Calculations on Ir3Zn2Si (space group P-3m1, no. 164) with r2SCAN yield a total magnetic moment per atom of 0.00 μB per atom.
With HSE06, we obtain for ZnSnAsP (space group I2_12_12_1, no. 24) a total magnetic moment per atom of 0.00 μB per atom.
Calculations on Sr2Mn(PO4)(P2O7) (space group P2_1/c, no. 14) with r2SCAN+U (remark: the magnetic order is undecided) yield a total magnetic moment per atom of 0.24 μB per atom.
With r2SCAN+rVV10, we obtain for ordered InSb0.75P0.25 (space group P-43m, no. 215) a total magnetic moment per atom of 0.00 μB per atom.
With r2SCAN, we obtain for Ca3Rh4Ge13 (space group Pm-3n, no. 223) a total magnetic moment per atom of 0.00 μB per atom.
Calculations on AcPt4Hg (space group F-43m, no. 216) with revTPSS yield a total magnetic moment per atom of 0.00 μB per atom.
Calculations on Ca7Ge3N2 (space group Cmmm, no. 65) with r2SCAN yield a total magnetic moment per atom of 0.00 μB per atom.
Calculations on CuC6H10O4N2·2H2O (space group P21) with r2SCAN+rVV10 yield a total magnetic moment per atom of 0.00 μB per atom.
Calculations on P4O3S6 (space group P2_1/m, no. 11) with r2SCAN+D4 yield a total magnetic moment per atom of 0.00 μB per atom.
Calculations on HfTi2MnCo8 (space group R3m, no. 160) with r2SCAN yield a total magnetic moment per atom of 1.10 μB per atom.
Calculations on ScVO3 (space group Ibca, no. 73) with r2SCAN+U (remark: the magnetic order is undecided) yield a total magnetic moment per atom of 0.40 μB per atom.
Calculations on ullmannite-type IrSbSe (space group P213) with r2SCAN yield a total magnetic moment per atom of 0.00 μB per atom.
With r2SCAN+rVV10, we obtain for CaAl2Si2-type BaCd2As2 (space group P-3m1) a total magnetic moment per atom of 0.00 μB per atom.
Calculations on Ca2NiIrO6 (space group P2_1/c, no. 14) with r2SCAN yield a total magnetic moment per atom of 0.00 μB per atom.
With r2SCAN, we obtain for LiAg2F4 (space group Fddd, no. 70) (remark: the magnetic order is undecided) a total magnetic moment per atom of 0.14 μB per atom.
Calculations on Mn5As4 (space group Cmc2_1, no. 36) with r2SCAN yield a total magnetic moment per atom of 0.41 μB per atom.
Calculations on Fe8Co2Ga (space group C2/m, no. 12) with r2SCAN yield a total magnetic moment per atom of 2.27 μB per atom.
With r2SCAN, we obtain for V3Se4 (space group C2/m, no. 12) a total magnetic moment per atom of 0.00 μB per atom.
With r2SCAN, we obtain for Mn7C3 (space group Pnma, no. 62) a total magnetic moment per atom of 0.00 μB per atom.
With r2SCAN+U, we obtain for GdMnO3 (space group Pnma, no. 62) a total magnetic moment per atom of 0.60 μB per atom.
With r2SCAN, we obtain for Ba3(PSe4)(PO4) (space group P-1, no. 2) a total magnetic moment per atom of 0.00 μB per atom.
Measurements on VFe (Pm-3m) find a net moment of 0.41 μB/atom (roughly). With r2SCAN, we obtain for B2 VFe a total magnetic moment per atom of 0.41 μB per atom.
Calculations on CaV3O7 (space group Pnma, no. 62) with r2SCAN yield a total magnetic moment per atom of 0.00 μB per atom.
With r2SCAN, we obtain for Y4SiS3 (space group I4/mmm) a total magnetic moment per atom of 0.00 μB per atom.
With r2SCAN, we obtain for Sr3Ir4Pb13 (space group Pm-3n) a total magnetic moment per atom of 0.00 μB per atom.
Calculations on Ba5Sb2O2 (space group P4/mmm, no. 123) with r2SCAN+rVV10 yield a total magnetic moment per atom of 0.00 μB per atom.
Calculations on Ca5TeS4 (space group I4/mmm) with r2SCAN yield a total magnetic moment per atom of 0.00 μB per atom.
Calculations on NaCa3Fe3AlSi8O24 (space group P1, no. 1) with r2SCAN+U (remark: the magnetic order is undecided) yield a total magnetic moment per atom of 0.10 μB per atom.
Calculations on ScSeS (space group P-1, no. 2) with r2SCAN+rVV10 yield a total magnetic moment per atom of 0.00 μB per atom.
Calculations on LaNb2Os2 (space group I4/mmm, no. 139) with r2SCAN+rVV10 yield a total magnetic moment per atom of 0.00 μB per atom.
Calculations on SrCa2O3 (space group Immm, no. 71) with r2SCAN yield a total magnetic moment per atom of 0.00 μB per atom.
With r2SCAN, we obtain for Fe3NiSi (space group R-3m, no. 166) a total magnetic moment per atom of 1.59 μB per atom.